LDA run on Sn3TiS8 (R-3m) finished: electron effective mass = 0.59 m_e
PBE+D3(BJ) run on SbVSe4 (P-6m2) finished: volume = 22.3 Å³/atom
GGA-PBEsol run on W2Mo2S3Se5 (P3m1), +1.5% biaxial strain in the (0001) plane finished: computed smallest direct gap = 0.948 eV
GGA-PBEsol run on NiZnTi2O6 (R3), -1% uniaxial strain along [1-100] finished: volume = 10.0 Å³/atom
GGA-PBE run on InSe, sheet finished: electron effective mass = 0.18 m_e
r²SCAN run on β-GeBr4 finished: computed smallest direct gap = 3.437 eV
PBE0@PBE run on CsPbSnI5 (Fmmm), +1% uniaxial strain along [010] finished: computed band gap = 3.10 eV
LDA run on TiSi2O6 (C222) finished: volume = 15.3 Å³/atom
optB88-vdW run on MoHfN2 (P-6m2) (remark: without LO-TO splitting) finished: highest zone-center phonon = 511 cm-1
GGA-PBEsol run on ScAlO3 (R-3c), at 10 GPa finished: change in volume = -4.435 %
LDA run on alpha-PbO (P4/nmm), +2.25% biaxial strain in the (001) plane finished: lowest optical phonon at the zone centre (negative if imaginary) = 84.51 cm⁻¹
AM05 run on S (P3221) (remark: doubtful: it relaxed to a cell whose proportions differ from the given one's by over 8%) finished: volume = 30.3 Å³/atom [measured: S (Fddd): volume 25.32 Å³/atom (diffraction)]
GGA-PBE run on Pb6SSe2Te3 (C2), +2.4% biaxial strain in the (100) plane, other dimensions held finished: electron effective mass = 0.17 m_e
GGA-PBEsol run on ordered Sc0.5In0.5N (R-3m), +3.6% (0001) biaxial strain, out-of-plane dimension fixed finished: mean distance to the nearest neighbour = 2.319 Å, shortest distance from Sc to its first shell of neighbours = 2.300 Å, longest distance from Sc to its first shell of neighbours = 2.300 Å
PBE+D3(BJ) run on SnVZr2Se8 (P-3m1) finished: formation energy = -0.89 eV/atom
GGA-PBE run on VTiNb2O8 (Cm), (001)-plane biaxial strain: -1.6% finished: computed band gap = 0.00 eV
GGA-PBE run on corundum-type In2O3 (R-3c), +3.6% biaxial strain in the (0001) plane finished: electron effective mass = 0.10 m_e [measured: unstrained In2O3 (Ia-3): electron mass 0.3 m_e (crystalline)]
GGA-PBEsol run on Ir5Pt3Si4 (P3m1), using the Pt3Ni5Si4 cell parameters finished: mean distance to the nearest neighbour = 2.358 Å, mean distance from the Ir site to its first shell of neighbours = 2.578 Å
GGA-PBE run on Cu finished: bulk modulus = 138 GPa [measured: bulk modulus 137.1 GPa (300 K, ultrasonic pulse-echo)]
GGA-PBE run on Ca2SeSO6 (Pmn21), +1.2% biaxial strain in the (001) plane finished: lattice constant a = 8.551 Å, lattice constant b = 6.735 Å, lattice constant c = 5.135 Å, density = 3.225 g/cm³, mean distance to the nearest neighbour = 1.784 Å, shortest distance from Se to its first shell of neighbours = 1.721 Å
GGA-PBE run on AlSb (F-43m), +3% uniaxial strain along [001], other dimensions held finished: computed band gap = 1.14 eV [measured: unstrained AlSb (sphalerite, F-43m): band gap 1.6 eV (298 K)]
LDA run on Al2AsN (P4/mmm), -4.5% uniaxial strain along [100] finished: lattice constant c = 4.744 Å, density = 4.560 g/cm³, mean distance to the nearest neighbour = 2.344 Å, shortest distance from N to its first shell of neighbours = 2.344 Å, longest distance from N to its first shell of neighbours = 2.372 Å, mean transverse strain = 1.100 %
mBJ run on ordered Ge0.5Si0.5O2 (Cmmm), +2% (001) biaxial strain, out-of-plane dimension fixed finished: hole mass (harmonic mean over directions) = 1.504 m_e
PET-OMat-S (machine-learned potential) run on NbZrN2 (P-6m2), uniaxially strained by +4.5% along [11-20] finished: lowest optical phonon at the zone centre (negative if imaginary) = 138.1 cm⁻¹